Computed values

Ca4S3 in R-3m, (11-20) surface, 9.9 Å film | r2SCAN | surface formation energy: 0.9 J/m²
Ba3Pd2Zn4 in C2/m, Mg substituting for Zn (next to 1 Pd and 2 Zn), 1 in 12 | r²SCAN+rVV10 (remark: doubtful: it includes the strain energy of another functional's geometry) | substitution energy E_sub: 0.5 eV
GaAlSb₂ in Pmn2₁, (100) slab, thickness t = 17.3 Å | r2SCAN | CBM depth below vacuum: 3.9 eV
Na₂TaVSe₄ in P-6m2, (11-20) slab, thickness t = 8.6 Å | r²SCAN+D3(BJ)-ATM | maximum spin magnetic moment on a single atom: 2.134 Bohr magnetons
Ta₃WRu₂ in P4/mmm, (101) slab, thickness t = 6.0 Å | r2SCAN | surface formation energy: 3.3 J/m²
AuBi₂Sb in R-3m, (10-10) slab, thickness t = 6.2 Å | r2SCAN | surface formation energy: 0.4 J/m²
InGa₃ in I4/mmm, (100) slab, thickness t = 4.1 Å | PET-OMat-S (machine-learned potential) | surface formation energy: 0.6 J/m²
TiNbPd14 in Cmmm | PBEsol | atomic volume: 15 A^3/atom
W₃MoS₅Te₃ in P3m1, niobium-for-tungsten substitution (site 1 of 3), 1/9 substitution | r²SCAN-L (remark: doubtful: it includes the strain energy of another functional's geometry) | substitution energy E_sub: -1.1 eV
Ni₅Si in Pmmn | r2SCAN | DOS within ~0.4 eV of E_F: 0.897 states/eV per atom | electron spin polarization in an energy window around E_F: -40.36 % | maximum spin magnetic moment on a single atom: 0.459 Bohr magnetons
TiTaAl₄ in Cmcm, (010) slab, thickness t = 18.2 Å | WC | DOS within ~0.2 eV of E_F: 0.479 states/eV per atom
MgZrRhZn in F-43m, (110) slab, thickness t = 6.8 Å | r²SCAN-L | DOS within ~0.2 eV of E_F: 0.795 states/eV per atom
BaNi₂Ge in P6₃/mmc, (10-10) slab, thickness t = 3.6 Å | r2SCAN | average nearest-neighbor distance: 2.500 Å | z_max − z_min of the slab's atomic positions: 2.213 Å | minimum distance between any two atoms: 2.294 Å
SrMg₄Ag₂ in P4₂/mnm, (001) slab, thickness t = 9.1 Å | vdW-DF-C09 | DOS within ~0.2 eV of E_F: 0.320 states/eV per atom
HgRhF6 in R-3, Au substituting for Hg, 1 in 4 | r2SCAN | net magnetic moment of the simulation cell (spin only): 5 Bohr magnetons | maximum spin magnetic moment on a single atom: 0.863 Bohr magnetons
Zr₃Ag₃S₈ in R-3m, tin-for-zirconium substitution, 1/6 substitution | HSE06 (remark: doubtful: the cells may differ in a second way, such as a distortion that only some of them made, so their differences needn't come from the stated change) | DOS within ~0.4 eV of E_F: 0.184 states/eV per atom
Mn2FeMoO6 in R3 | PBEsol (remark: doubtful) | unit cell dimension a: 4.936 Å | cell length c: 14.20 Å [measured: a = 5.25, c = 13.835 Å (295 K)]
CuCdGaS3 in Cm, (010) surface, 7.7 Å film | WC | CBM depth below vacuum: 4.0 eV
Sn₂ZrTiS₄Se₄ in P-1 | r²SCAN+D3(BJ) | atomic volume: 24 A^3/atom
Sr₂ZnPAs in Cmc2₁, (110) slab, thickness t = 8.2 Å | r2SCAN | surface formation energy: 0.9 J/m²
MnAl₂Ge, (001) slab, ~8 Å thick, indexed on the ordered crystal's axes | r2SCAN | net spin moment: 0.2 μB/atom
Pt₄Ni₄Ge₅Si₃ in Cm, cobalt-for-nickel substitution (next to 3 Ge and 3 Si), 1/8 substitution | r²SCAN-L (remark: doubtful: it includes the strain energy of another functional's geometry) | substitution energy E_sub: 0.0 eV
rock-salt zirconium mononitride in Fm-3m, (001) slab, thickness t = 6.8 Å | LDA | electron work function: 2.5 eV [measured: ZrN (Fm-3m): work function 3.9 eV]
SrPdAgSi₂ in I-4m2, (100) slab, thickness t = 4.3 Å | vdW-DF3-opt2 | theoretical E_gap: 0.0 eV
Zn₂Sn₂GeO₈ in C2/m, (100) slab, thickness t = 15.6 Å | r2SCAN | theoretical E_gap: 2.2 eV
SrCaRuH₆ in F-43m | LDA | bulk modulus K: 61 GPa
Cd₇ZnSeTe₇ in R3m, neutral vacancy on the cadmium sublattice (site 3 of 7), 48-atom supercell, referenced to the pure elements | r²SCAN+SOC (remark: doubtful: it includes the strain energy of another functional's geometry) | E_form: 2.6 eV
La₄PdPtN₄ in Cmmm | vdW-DF3-opt2 | S-wave velocity of the polycrystalline material: 2.581 km s⁻¹ | Debye temperature (elastic): 329.4 K
TiMo₂Ga₂ in P4/mbm, (100) slab, thickness t = 16.7 Å | MVS (remark: doubtful) | electron work function: 4.3 eV
GaPO2S2 in P1, I substituting for S (site 1 of 2), 1 in 12 | HSE06 | theoretical maximum gap around the Fermi energy: 1.565 eV | theoretical HOMO-LUMO energy gap ΔE_HL: 1.390 eV | net magnetic moment of the simulation cell (spin only): 1 Bohr magnetons | maximum spin magnetic moment on a single atom: 0.127 Bohr magnetons
NbPdSi in P-62m, (10-10) surface, 3.7 Å film | PET-OMat-S (machine-learned potential) | surface formation energy: 2.0 J/m²
Ga₈P₆AsSb in Amm2, neutral vacancy on the gallium sublattice (next to 1 As, 2 P and 1 Sb), calculated in a cell of 32 atoms | r2SCAN | mean radial displacement of the defect's first coordination shell (positive outward): -0.316 Å | largest host-atom relaxation distance: 0.783 Å